Computed values

When trigonal TiSn3S5Te3 in No. 156 is calculated with rev-vdW-DF2, the atomic volume is 25 Å³ per atom.
We ran OFR2 on cubic ZrTl6 in No. 225 and found that its atomic volume is 27 Å³ per atom.
We ran GGA-PBEsol on CrTa4NbB6 in P2/m and found that its atomic volume is 11 Å³ per atom.
We ran r²SCAN on tetragonal SiPd2 in No. 139 and found that its atomic volume is 14 Å³ per atom. Measurements on SiPd2 (P-62m) find a volume of 13.94 Å³/atom (diffraction).
We ran PET-OMat-S (machine-learned potential) on tetragonal Mn4PdPtNi4 in No. 83 and found that its atomic volume is 13 Å³ per atom.
We ran GFN1-xTB (tight binding) on monoclinic InAl2P3 in No. 12 (at a pressure of 1 GPa) and found that its atomic volume is 23 Å³ per atom.
When orthorhombic In4GaAs3Sb2 in No. 44 is calculated with MACE-MPA-0 (machine-learned potential), the atomic volume is 25 Å³ per atom.
When orthorhombic MgPbSn2Te4 in No. 74 (ordered Imma structure with 46% unlike-atom pairs) is calculated with r²SCAN, the atomic volume is 32 Å³ per atom.
When monoclinic W3Ta2MoAl2 in No. 6 is calculated with EAM (force field), the atomic volume is 17 Å³ per atom.
When cubic NbCo2Ag in No. 225 is calculated with DFT-LDA, the atomic volume is 13 Å³ per atom.
When rhombohedral In4Al3P3As4 in No. 160 (at a pressure of 4.5 GPa) is calculated with GGA-PBEsol, the atomic volume is 23 Å³ per atom.
When Zn3SiS2F6 in P-3m1 is calculated with r2SCAN+D3(BJ), the atomic volume is 16 Å³ per atom.
We ran r²SCAN on tetragonal dicalcium germanate in No. 139 (at a pressure of 16 GPa) and found that its atomic volume is 11 Å³ per atom. As measured, Ca2GeO4 (Pnma) at ambient pressure has a volume of 14.46 Å³/atom (295 K, diffraction).
When tetragonal Cs2US4 in No. 139 is calculated with r²SCAN, the atomic volume is 34 Å³ per atom.
When trigonal Ca3FeNb2O9 in No. 164 (at a pressure of 3 GPa) is calculated with r²SCAN, the atomic volume is 12 Å³ per atom.
We ran r2SCAN+rVV10 on cubic Ba2ZnMoO6 in No. 225 and found that its atomic volume is 13 Å³ per atom.
We ran GGA-PBEsol on trigonal lead(II) metavanadate in No. 162 and found that its atomic volume is 12 Å³ per atom.
When tetragonal PbZnSe2 in No. 122 is calculated with optPBE-vdW, the atomic volume is 28 Å³ per atom.
When triclinic Rh4Pt6Ni2CuAu3 in No. 1 is calculated with MACE-MPA-0 (machine-learned potential), the atomic volume is 15 Å³ per atom.
When rhombohedral Zr2WTi2C5 in No. 160 (+2% [0001] uniaxial strain) is calculated with r²SCAN, the atomic volume is 11 Å³ per atom.
When cubic CrMo3 in No. 225 (at a pressure of 5 GPa) is calculated with SevenNet-0 (machine-learned potential), the atomic volume is 15 Å³ per atom.
When tetragonal ordered Ge0.9Sn0.1 in No. 82 is calculated with optPBE-vdW, the atomic volume is 25 Å³ per atom.
When Zr6FeBi2 in P-62m is calculated with GGA-PBEsol, the atomic volume is 21 Å³ per atom.
When trigonal Sn3Ge12Pb in No. 156 (-0.5% [11-20] uniaxial strain) is calculated with optPBE-vdW, the atomic volume is 28 Å³ per atom.
When Hf4Se7Te in P3m1 is calculated with DFT-LDA, the atomic volume is 24 Å³ per atom.
We ran rev-vdW-DF2 on monoclinic VPtSe3Te in No. 8 (+3% isotropic strain within the (100) plane) and found that its atomic volume is 22 Å³ per atom.
When monoclinic Mg4Cu2S5O in No. 12 is calculated with SevenNet-0 (machine-learned potential), the atomic volume is 17 Å³ per atom.
We ran GGA-PBEsol on orthorhombic BAlN2 in No. 29 and found that its atomic volume is 8 Å³ per atom.
When monoclinic Nb2MoTe6 in No. 12 is calculated with vdW-DF2, the atomic volume is 31 Å³ per atom.
When Ta7Mo in P4/mmm is calculated with EAM (force field), the atomic volume is 18 Å³ per atom.
When monoclinic Cd5Be3S7Te in No. 8 is calculated with GGA-PBEsol, the atomic volume is 21 Å³ per atom.
When cubic ScNi4Zn in No. 216 (+0.75% isotropic strain within the (001) plane) is calculated with r²SCAN, the atomic volume is 13 Å³ per atom.